{"compound": "Ti₃VN₄", "space_group": "No. 65", "method": "DFT (LDA)", "calculated band gap [eV]": 0.00}
{"compound": "ZnP2", "space_group": "Pna21", "system": "at 5 GPa", "experiment": "ZnP2 (β) at ambient pressure: band gap 1.6 eV (single crystal, direct, forbidden transition, E perpendicular to c, optical absorption)", "method": "hybrid DFT (HSE06)", "calculated band gap [eV]": 2.18}
{"compound": "hexagonal Al₄SiC₄", "system": "P = 3 GPa", "experiment": "Al4SiC4 (hexagonal wurtzite-type Al4SiC4, P63mc) at ambient pressure: band gap 2.5 eV (phase modulated spectroscopic ellipsometry)", "method": "B1WC", "calculated band gap [eV]": 2.05}
{"compound": "Pd6Cd", "space_group": "R-3", "system": "on the lattice of Pd6In", "method": "r²SCAN+D3(BJ)", "calculated band gap [eV]": 0.00}
{"compound": "SrGa₂PtO₆", "space_group": "No. 148", "method": "LAK", "calculated band gap [eV]": 3.15}
{"compound": "CoAu₂CuIn₂", "space_group": "No. 156", "method": "DFT (PBEsol)", "calculated band gap [eV]": 0.00}
{"compound": "Ge₂Ga₂S₅", "space_group": "No. 164", "system": "-1.2% (0001) biaxial strain", "method": "SCAN", "calculated band gap [eV]": 0.00}
{"compound": "ZrMnO₄", "space_group": "No. 14", "system": "P = 6 GPa", "method": "DFT (r2SCAN)", "remark": "doubtful", "calculated band gap [eV]": 1.46}
{"compound": "selenium dioxide", "space_group": "No. 41", "method": "HSE06+D3(BJ)", "calculated band gap [eV]": 2.54}
{"compound": "Co2Pd3Fe", "space_group": "Pmm2", "system": "-0.5% uniaxial strain along [001]", "method": "AM05", "calculated band gap [eV]": 0.00}
{"compound": "Hf₂Ti₂SnS₁₀", "space_group": "No. 12", "system": "+1.6% (100) biaxial strain", "method": "rev-vdW-DF2", "calculated band gap [eV]": 0.35}
{"compound": "SbSe2", "space_group": "R-3m", "method": "DFT (LDA)", "calculated band gap [eV]": 0.00}
{"compound": "ScLaRu₂O₆", "space_group": "No. 12", "method": "PBEsol+DMFT", "calculated band gap [eV]": 0.00}
{"compound": "AlGaS₂Se", "space_group": "No. 36", "method": "mTASK", "calculated band gap [eV]": 3.78}
{"compound": "Ni₁₂AlAgCu₂", "space_group": "No. 2", "system": "+3% biaxial (010) strain at constant perpendicular cell length", "method": "DFT (r2SCAN)", "calculated band gap [eV]": 0.00}
{"compound": "K₂MgH₄", "space_group": "No. 139", "method": "HSE06@PBE", "calculated band gap [eV]": 4.57}